First-principles data

formula  symmetry  case  measured  method  remark  ΔHf [eV per atom]
RuCoGa2  No. 123  -  -  LDA  -  -0.34
TaRu2Co  No. 123  -  -  PBE  -  -0.19
HfCrC2  P4/mmm  -  -  revTPSS  not the ground state; doubtful: it includes the strain energy of another functional's geometry  -0.31
CaFe2P2  No. 139  -  -  PBE+D2  doubtful: it includes the strain energy of another functional's geometry  -0.95
Cu3Ti-type Cu3Sn  -  -  formation enthalpy = -32.8 kJ/mol (orthorhombic Cu3Ti type)  PBE  -  0.01
MnCrP8  No. 5  -  -  PBE  doubtful: it includes the strain energy of another functional's geometry  -0.31
MgHfO3  No. 99  -  -  PBEsol  -  -2.87
HfGeO4  No. 166  -  -  PBEsol  -  -2.50
Sr2AgO6I  No. 225  -  -  MACE-MPA-0 (machine-learned potential)  -  -1.58
ZnMnAs  No. 129  -  -  SevenNet-l3i5 (machine-learned potential)  -  0.01
BaCuCoAs2  No. 22  -  -  PBEsol  -  -0.54
Hf3NbAlSi3  No. 6  -  -  PET-OMAD-S (machine-learned potential)  -  -0.74
ordered PbS0.4Se0.6  No. 12  -  -  PBEsol  -  -0.54
Pd3Fe  No. 59  -  Pd3Fe (Pm-3m): formation enthalpy = -63.99 kJ/mol (high-temperature direct synthesis calorimetry)  PBE  -  -0.09
Ta2NbN3  No. 187  -  -  PBE  -  -1.16
TiBi2S6  No. 43  -  -  PBEsol  -  -0.39
Sn5SSe5Te4  P3m1  -  -  optB86b-vdW  doubtful: it includes the strain energy of another functional's geometry  -0.23
Na6GaAlF12  No. 166  -  -  PBE  doubtful: it includes the strain energy of another functional's geometry  -2.86
NbWMo2S8  No. 156  -  -  PBE  doubtful: it includes the strain energy of another functional's geometry  -0.89
ScC2  P6/mmm  -  -  r2SCAN  doubtful: it includes the strain energy of another functional's geometry  0.36
PbHgSTe  No. 123  -  -  PBEsol  -  -0.23
Pb2Si  Imm2  -  -  r2SCAN  -  0.35
K2TaNbO6  No. 225  -  -  PBEsol  -  -2.67
TaW2Mo2C5  No. 187  P-6m2 ordering, 7% unlike pairs  -  PET-MAD-S 1.6 (machine-learned potential)  -  -0.25
ordered Ge0.25Si0.75O2  No. 149  P312 ordering, 38% unlike pairs  -  PBEsol  -  -2.56
18R-ZnS  No. 160  -  ZnS (F-43m): formation enthalpy = -206 kJ/mol (298 K, thermochemical tables)  LDA  -  -0.82
InGa3AlP5  No. 160  -  -  PET-MAD-S 1.6 (machine-learned potential)  -  -0.51
Hf3Nb4C3N4  No. 8  -  -  SevenNet-l3i5 (machine-learned potential)  -  -1.10
Tb2NdMn11B4  No. 191  -  -  PBE  -  -0.17
MoReSe4  No. 187  -  -  LDA  -  -0.43
Ca3SnBr8  No. 156  -  -  LDA  -  -2.12
Sr2LaNbO6  No. 87  -  -  revTPSS  -  -2.93